Simulation summary

HSE06 hybrid DFT gives ZrWSeTe3 (P3m1) a computed band gap of 0.00 eV.
DFT (PBEsol) gives Al2As2GaN (Cm) (remark: doubtful: it relaxed to a cell whose proportions differ from the given one's by over 8%) a volume of 18.7 Å³ per atom.
MACE-MPA-0+D3(BJ) (machine-learned potential) gives tungstenite (tungsten disulfide) (P6_3/mmc) (+2% uniaxial strain along [1-100]) an energy relative to the unstrained cell of 5.357 meV/atom and a uniaxial stress, positive in tension of 4.713 GPa.
DFT (PBEsol) gives AlO8ScTa2 (P2/m) a transverse speed of sound in a polycrystal of 3.909 km/s and an elastic Debye temperature of 582.7 K.
DFT (PBEsol) gives α-PbO2-type germanium dioxide (+5.4% shear strain between [001] and [010]) (remark: without LO-TO splitting) a highest zone-center phonon of 792 cm⁻¹. Experimentally, unstrained GeO2 (rutile-type, P42/mnm) has a highest zone-centre phonon of 873 cm⁻¹ (300 K, micro-Raman spectroscopy).
DFT (PBEsol) predicts that HfN2TiZr (R3m) has a density of states within about 0.2 eV of the Fermi level of 0.462 states/eV per atom, a shear modulus (Hill average) of 120.3 GPa, a Young's modulus (Hill average) of 303.0 GPa, an elastic constant C11 of 400.3 GPa, an elastic constant C12 of 90.96 GPa and an elastic constant C13 of 128.9 GPa.
DFT (PBEsol) predicts that Na3MnH6 (R-3) (remark: without LO-TO splitting) has a highest zone-center phonon of 1802 cm⁻¹.
PBE0-1/3 gives Rh2O3(II)-type indium oxide (+3% biaxial strain in the (010) plane, other dimensions held) a computed band gap of 3.63 eV. When unstrained In2O3 (bixbyite) is measured, the optical gap is 3.7 eV (onset of strong direct absorption, not the fundamental gap, optical absorption).
HSE12s predicts that Au2BaIn2 (I4/mmm) (remark: without LO-TO splitting) has a highest zone-center phonon of 134 cm⁻¹.
HSE06 hybrid DFT predicts that MgZn4Se4Te (Cm) has a computed smallest direct gap of 2.175 eV.
EAM (force field) predicts that Pt8Ta (I4/mmm) (+1.6% uniaxial strain along [100], other dimensions held) (remark: without LO-TO splitting) has a highest zone-center phonon of 140 cm⁻¹.
vdW-DF2 predicts that LaCuOTe (lanthanum copper oxytelluride) (P4/nmm) (on the lattice of AcCuOTe) (remark: doubtful: the cell isn't fully relaxed) has a lowest optical phonon at the zone centre (negative if imaginary) of -49.00 cm⁻¹.
rSCAN gives GeIrTa (F-43m) (+1% biaxial strain in the (110) plane) an energy relative to the unstrained cell of 3.732 meV/atom and a mean in-plane stress, positive in tension of 3.440 GPa.
DFT (PBEsol) gives HgMg3O4 (P-6m2) an elastic constant C44 of 46.35 GPa and a Poisson's ratio (Hill average) of 0.432.
DFT (PBEsol) gives CSbZr2 (P6_3/mmc) (remark: without LO-TO splitting) a highest zone-center phonon of 554 cm⁻¹.
MACE-MPA-0 (machine-learned potential) predicts that Al9Ta2Ti (Fmmm) has a formation energy of -0.36 eV per atom.
HSE06 hybrid DFT gives Ba2Ta2O7 (Cmcm) (at 20 GPa) a computed smallest direct gap of 3.592 eV.
WC gives Pt5Sr (P6/mmm) (-2.4% biaxial strain in the (10-10) plane) a density of states within about 0.2 eV of the Fermi level of 0.583 states/eV per atom, an energy relative to the unstrained cell of 22.62 meV/atom and a mean in-plane stress, positive in tension of -8.377 GPa.
DFT (PBEsol) gives AuCaInLa (F-43m) a volume of 26.5 Å³ per atom.
PET-OMat-S (machine-learned potential) predicts that Ga3La2Mg (P4/mmm) has a volume of 24.1 Å³ per atom.
MACE-MPA-0 (machine-learned potential) gives BeSe2Zn (Pna2_1) a formation energy of -0.75 eV per atom.
r2SCAN meta-GGA gives CsBr (cesium bromide) (R3m) a density of 3.628 g/cm³, a mean distance to the nearest neighbour of 3.648 Å, a lattice constant a of 5.037 Å, a lattice constant c of 26.60 Å and a shortest distance from Cs to another atom of 3.641 Å. When CsBr (phase not stated) is measured, the density is 4.44 g/cm³ (cubic).
SevenNet-0 (machine-learned potential) predicts that SSe3Sn4 (Pmmm) (remark: without LO-TO splitting) has a highest zone-center phonon of 177 cm⁻¹.
DFT-LDA gives As3Ni4Si (P-6m2) (remark: doubtful: it includes the strain energy of another functional's geometry) a formation energy of -0.32 eV per atom.
rMS-RPBEl gives MoN (molybdenum mononitride) (P6_3/mmc) (+1.2% biaxial strain in the (10-10) plane) a volume of 10.2 Å³ per atom. As measured, unstrained MoN (P63mc) has a volume of 10.01 Å³/atom (diffraction).
SCAN gives wurtzite beryllium oxide (P6_3mc) (+1.5% biaxial strain in the (11-20) plane) a computed smallest direct gap of 8.289 eV. In experiments on unstrained BeO (wurtzite, P63mc), the band gap is 10.6 eV.
HISS predicts that CF2Sc2 (R-3m) (+2.25% biaxial strain in the (0001) plane) has a computed band gap of 2.42 eV.
DFT (PBEsol) predicts that TiGaSi (Cmcm) (at 12 GPa) (remark: without LO-TO splitting) has a highest zone-center phonon of 444 cm⁻¹.
HSEsol predicts that Mo4Ru3W (I4/mmm) (on the lattice of Ta4WRu3) has a computed band gap of 0.00 eV.
DFT-LDA predicts that CaIn2Sn2 (P-3m1) (on the lattice of CaIn2Ge2) has a density of states within about 0.2 eV of the Fermi level of 0.182 states/eV per atom.
DFT (PBEsol) gives Ba2Cu3S5 (Cmmm) (+1% biaxial strain in the (001) plane) a volume of 23.3 Å³ per atom.
PET-MAD-S 1.6 (machine-learned potential) predicts that Sn2Pb9Si (P3m1) has a bulk modulus of 35 GPa.